DFT results

[WC] trirutile-type nickel tantalate: maximum local spin moment = 1.550 μ_B [experimental value: ordered moment 1.93 μB (tri-rutile, for Ni, 2 K, neutron powder diffraction)]
[v2-sregTM] orthorhombic IrMn₂O₄ (space group Imma, no. 74), Imma configuration, 62% heteroatomic pairs (remark: not the ground state): mean density of states in a window of roughly ±0.4 eV centred on EF = 0.540 states/eV per atom, spin polarisation of the electronic states near the Fermi level = -31.62 %, maximum local spin moment = 4.318 μ_B
[HSE06 hybrid DFT] monoclinic Al₄CuCo (space group C2/m, no. 12) (remark: doubtful: it includes the strain energy of another functional's geometry): enthalpy of formation = -0.14 eV per atom
[rMS-RPBEl] orthorhombic tin telluride (space group Pnma, no. 62), strained +1.8% in shear between [010] and [001] (remark: doubtful: the gap is so narrow that the bands may be crossed or inverted): calculated minimum direct energy gap = 0.563 eV [experimental value: unstrained SnTe (rock salt, Fm-3m): band gap 0.18 eV]
[rSCAN] cubic RhAuCs₂Cl₆ (space group Fm3̄m, no. 225): average volume per atom = 26.0 Å³/atom
[WC] Pb2CdSnS4 (space group P4/mmm) (remark: doubtful: it includes the strain energy of another functional's geometry): total energy with respect to the P4mm-ordered phase = 7.958 meV atom⁻¹
[DFT (PBEsol)] Ba2PdS (space group R-3m), on the lattice of Ba2PdSe: GH = 18.02 GPa, aggregate Young's modulus Y (VRH) = 45.20 GPa, c11 = 52.80 GPa, c12 = 16.78 GPa, c13 = 20.96 GPa
[EAM (force field)] tetragonal Ni₄Ta (space group I4/m, no. 87): c44 = 117.0 GPa, ν_VRH = 0.322, polycrystalline longitudinal sound velocity = 5.205 km/s, speed of sound (shear waves, polycrystal) = 2.667 km/s, elastic Debye temperature θD = 392.1 K
[r2SCAN meta-GGA] monoclinic Zn₂Cd₂Se₃Te (space group C2, no. 5), -1% biaxial strain parallel to (001): strain energy per atom = 1.412 meV atom⁻¹, average in-plane stress (tensile positive) = -0.745 GPa
[DFT (PBEsol)] M-niobium pentoxide, uniaxial strain ε = +2% along [110]: CBM effective mass = 0.54 m_e [experimental value: unstrained Nb2O5 (phase not stated): electron mass 3 m_e (density-of-states)]
[DFT-LDA] cubic GaTi₃C (space group Pm3̄m, no. 221): mean density of states in a window of roughly ±0.2 eV centred on EF = 0.590 states/eV per atom, GH = 107.0 GPa, aggregate Young's modulus Y (VRH) = 267.4 GPa, c11 = 375.9 GPa, c12 = 78.31 GPa, c44 = 85.64 GPa
[DFT (PBEsol)] cubic Co₂ZrEr (space group Fm3̄m, no. 225), +3% biaxial strain parallel to (110): total magnetic moment per atom = 0.94 μ_B/atom
[r2SCAN meta-GGA] orthorhombic Al₁₂WTa₃ (space group Immm, no. 71), +3% biaxial strain parallel to (001) (remark: doubtful): strain energy per atom = 29.56 meV atom⁻¹
[r2SCAN+D3(BJ)] monoclinic SeTe (space group C2/m, no. 12): a-axis length = 5.960 Å, length of lattice vector b = 8.821 Å, cell parameter along the c axis = 4.872 Å, ρ_calc = 5.649 g/cm³, mean nearest-neighbour distance = 2.586 Å, conventional-cell β = 108.5 °
[DFT (PBEsol)] monoclinic Sb₂RuFeO₆ (space group Cm, no. 8), uniaxial strain ε = -3% along [100]: average volume per atom = 12.8 Å³/atom
[MEAM (force field)] Mn2Fe9Co (space group P-6m2), -3% uniaxial strain along [0001]: strain energy per atom = 6.788 meV atom⁻¹, applied uniaxial stress (σ > 0 for tension) = -6.118 GPa
[r2SCAN+D3(BJ)] monoclinic Sn₂TaZrS₈ (space group P2/m, no. 10): ρ_calc = 4.709 g/cm³, mean nearest-neighbour distance = 2.513 Å, a-axis length = 8.678 Å, length of lattice vector b = 3.583 Å, cell parameter along the c axis = 8.728 Å, conventional-cell β = 95.46 °
[r2SCAN meta-GGA] hexagonal Mn₃Ge (space group P6₃/mmc, no. 194): mean density of states in a window of roughly ±0.2 eV centred on EF = 0.724 states/eV per atom, maximum local spin moment = 3.513 μ_B [experimental value: ordered moment 2.2 μB (hexagonal, breathing kagome, for Mn, 10 K, polarized neutron diffraction)]
[TM] monoclinic Sc₃Y₃C₂ (space group C2, no. 5) (remark: doubtful: it includes the strain energy of another functional's geometry): enthalpy of formation = -0.25 eV per atom
[optB86b-vdW] 1T-Nb2CS2 (space group P-3m1): mean density of states in a window of roughly ±0.2 eV centred on EF = 0.299 states/eV per atom
[r2SCAN meta-GGA] hexagonal In₃Sb₂Te (space group P6₃/mmc, no. 194): enthalpy of formation = -0.17 eV per atom
[r2SCAN meta-GGA] Hf₂CSe MAX phase, +0.8% biaxial strain parallel to (0001): calculated bandgap energy = 0.00 eV
[DFT (PBEsol)] orthorhombic Ni₄Pt (space group Immm, no. 71): average volume per atom = 11.4 Å³/atom
[PBEsol+DMFT] trigonal Mo₃Se₄Te₂ (space group P3m1, no. 156), at 3 GPa: largest paramagnetic-state d-shell local moment at long times = 0.043 μ_B, highest instantaneous on-site magnetic moment of the d electrons = 1.760 μ_B